[r2SCAN+rVV10] 2H-WS2 (P63/mmc): upper limit of the phonon spectrum = 442 1/cm, average phonon frequency ⟨ω⟩ = 285 1/cm, Debye temperature from the mean phonon frequency = 546 K, max. phononic bandgap width = 109 1/cm, zero-point energy (ZPE) = 53.0 meV/atom, specific heat capacity at constant volume cV (T = 298 K) = 0.254 J/g·K [experiment: WS2 (2M (monoclinic, 1T' layers), C2/m): Debye temperature = 206.7 K (powder, calorimetric, heat capacity)]
[r2SCAN+rVV10] BaSe2F10 (C2/c): upper limit of the phonon spectrum = 662 1/cm, zone-center wavenumber νLO of the highest longitudinal mode = 662 1/cm, average phonon frequency ⟨ω⟩ = 275 1/cm, Debye temperature from the mean phonon frequency = 527 K, max. phononic bandgap width = 26 1/cm, zero-point energy (ZPE) = 51.1 meV/atom
[r2SCAN+rVV10] Ba3Mg2Cu2Sb4 (P-3m1): upper limit of the phonon spectrum = 278 1/cm, zone-center wavenumber νLO of the highest longitudinal mode = 266 1/cm, average phonon frequency ⟨ω⟩ = 122 1/cm, Debye temperature from the mean phonon frequency = 234 K, max. phononic bandgap width = 41 1/cm, zero-point energy (ZPE) = 22.6 meV/atom
[r²SCAN] Zr3Zn3N (Fd-3m): upper limit of the phonon spectrum = 536 1/cm, average phonon frequency ⟨ω⟩ = 204 1/cm, Debye temperature from the mean phonon frequency = 391 K, max. phononic bandgap width = 188 1/cm, zero-point energy (ZPE) = 37.9 meV/atom, specific heat capacity at constant volume cV (T = 298 K) = 0.327 J/g·K
[r2SCAN+rVV10] Cs2Ba3Cu2Sb2S10 (C2/m): upper limit of the phonon spectrum = 426 1/cm, average phonon frequency ⟨ω⟩ = 156 1/cm, Debye temperature from the mean phonon frequency = 299 K, max. phononic bandgap width = 59 1/cm, zero-point energy (ZPE) = 29.0 meV/atom, specific heat capacity at constant volume cV (T = 298 K) = 0.325 J/g·K
[r²SCAN] PdPt2F9 (C2): upper limit of the phonon spectrum = 597 1/cm, zone-center wavenumber νLO of the highest longitudinal mode = 597 1/cm, average phonon frequency ⟨ω⟩ = 272 1/cm, Debye temperature from the mean phonon frequency = 521 K, max. phononic bandgap width = 74 1/cm, zero-point energy (ZPE) = 50.5 meV/atom
[r2SCAN+U] GaV2O5 (C2/c): upper limit of the phonon spectrum = 892 1/cm, average phonon frequency ⟨ω⟩ = 386 1/cm, Debye temperature from the mean phonon frequency = 740 K, max. phononic bandgap width = 109 1/cm, zero-point energy (ZPE) = 71.8 meV/atom, specific heat capacity at constant volume cV (T = 298 K) = 0.587 J/g·K
[r2SCAN+rVV10] ordered In0.5Al0.5S (C2/m) (remark: may be too low, without LO-TO splitting): upper limit of the phonon spectrum = 542 1/cm
[r²SCAN] Ti5GeSb2 (I4/mcm): upper limit of the phonon spectrum = 340 1/cm, average phonon frequency ⟨ω⟩ = 194 1/cm, Debye temperature from the mean phonon frequency = 372 K, max. phononic bandgap width = 0 1/cm, zero-point energy (ZPE) = 36.0 meV/atom, specific heat capacity at constant volume cV (T = 298 K) = 0.332 J/g·K
[r²SCAN] FeAl3 (P42/mnm) (remark: may be too low, without LO-TO splitting): upper limit of the phonon spectrum = 475 1/cm
[r2SCAN+U] BaTi6O12 (C2/m) (remark: has imaginary modes; may be too low, without LO-TO splitting): upper limit of the phonon spectrum = 818 1/cm
[r2SCAN+U] FeSO4 (Pnma): upper limit of the phonon spectrum = 1229 1/cm, zone-center wavenumber νLO of the highest longitudinal mode = 1229 1/cm, average phonon frequency ⟨ω⟩ = 492 1/cm, Debye temperature from the mean phonon frequency = 943 K, max. phononic bandgap width = 288 1/cm, zero-point energy (ZPE) = 91.4 meV/atom
[r²SCAN] Rh2UO6 (P42/mnm): upper limit of the phonon spectrum = 728 1/cm, average phonon frequency ⟨ω⟩ = 372 1/cm, Debye temperature from the mean phonon frequency = 714 K, max. phononic bandgap width = 75 1/cm, zero-point energy (ZPE) = 69.2 meV/atom, specific heat capacity at constant volume cV (T = 298 K) = 0.312 J/g·K
[r²SCAN] beta-Zn3As2O6: upper limit of the phonon spectrum = 820 1/cm, average phonon frequency ⟨ω⟩ = 336 1/cm, Debye temperature from the mean phonon frequency = 645 K, max. phononic bandgap width = 132 1/cm, zero-point energy (ZPE) = 62.5 meV/atom, specific heat capacity at constant volume cV (T = 298 K) = 0.482 J/g·K
[r2SCAN+rVV10] CsNdZnTe3 (Cmcm): upper limit of the phonon spectrum = 193 1/cm, zone-center wavenumber νLO of the highest longitudinal mode = 193 1/cm, average phonon frequency ⟨ω⟩ = 94 1/cm, Debye temperature from the mean phonon frequency = 180 K, max. phononic bandgap width = 0 1/cm, zero-point energy (ZPE) = 17.4 meV/atom
[r2SCAN+rVV10] BaGeSe3 (Cmce): upper limit of the phonon spectrum = 326 1/cm, zone-center wavenumber νLO of the highest longitudinal mode = 326 1/cm, average phonon frequency ⟨ω⟩ = 131 1/cm, Debye temperature from the mean phonon frequency = 252 K, max. phononic bandgap width = 44 1/cm, zero-point energy (ZPE) = 24.4 meV/atom
[r²SCAN] LiCo5S8 (F-43m): upper limit of the phonon spectrum = 466 1/cm, average phonon frequency ⟨ω⟩ = 272 1/cm, Debye temperature from the mean phonon frequency = 522 K, max. phononic bandgap width = 71 1/cm, zero-point energy (ZPE) = 50.6 meV/atom, specific heat capacity at constant volume cV (T = 298 K) = 0.537 J/g·K
[r²SCAN] MoO3 (P63): upper limit of the phonon spectrum = 986 1/cm, average phonon frequency ⟨ω⟩ = 413 1/cm, Debye temperature from the mean phonon frequency = 791 K, max. phononic bandgap width = 233 1/cm, zero-point energy (ZPE) = 76.7 meV/atom, specific heat capacity at constant volume cV (T = 298 K) = 0.497 J/g·K [experiment: MoO3 (Pnma): Debye temperature = 340 K (calorimetric, specific heat)]
[r2SCAN+rVV10] RbBi2Br7 (P-1): upper limit of the phonon spectrum = 206 1/cm, zone-center wavenumber νLO of the highest longitudinal mode = 206 1/cm, average phonon frequency ⟨ω⟩ = 84 1/cm, Debye temperature from the mean phonon frequency = 161 K, max. phononic bandgap width = 8 1/cm, zero-point energy (ZPE) = 15.6 meV/atom
[r²SCAN] GdY15O24 (C2): upper limit of the phonon spectrum = 609 1/cm, zone-center wavenumber νLO of the highest longitudinal mode = 607 1/cm, average phonon frequency ⟨ω⟩ = 318 1/cm, Debye temperature from the mean phonon frequency = 611 K, max. phononic bandgap width = 33 1/cm, zero-point energy (ZPE) = 59.2 meV/atom
[r2SCAN+rVV10] InF4 (C2/m): upper limit of the phonon spectrum = 993 1/cm, average phonon frequency ⟨ω⟩ = 270 1/cm, Debye temperature from the mean phonon frequency = 518 K, max. phononic bandgap width = 482 1/cm, zero-point energy (ZPE) = 50.3 meV/atom, specific heat capacity at constant volume cV (T = 298 K) = 0.549 J/g·K
[r²SCAN] CsGa3 (I-4m2): upper limit of the phonon spectrum = 250 1/cm, zone-center wavenumber νLO of the highest longitudinal mode = 250 1/cm, average phonon frequency ⟨ω⟩ = 118 1/cm, Debye temperature from the mean phonon frequency = 226 K, max. phononic bandgap width = 16 1/cm, zero-point energy (ZPE) = 21.9 meV/atom
[r2SCAN+U] Mn2VO3(PO4) (Cm): upper limit of the phonon spectrum = 1113 1/cm, zone-center wavenumber νLO of the highest longitudinal mode = 1113 1/cm, average phonon frequency ⟨ω⟩ = 424 1/cm, Debye temperature from the mean phonon frequency = 813 K, max. phononic bandgap width = 147 1/cm, zero-point energy (ZPE) = 78.8 meV/atom
[r²SCAN] CuMoO3F2 (P21/m): upper limit of the phonon spectrum = 1023 1/cm, zone-center wavenumber νLO of the highest longitudinal mode = 1023 1/cm, average phonon frequency ⟨ω⟩ = 353 1/cm, Debye temperature from the mean phonon frequency = 676 K, max. phononic bandgap width = 29 1/cm, zero-point energy (ZPE) = 65.6 meV/atom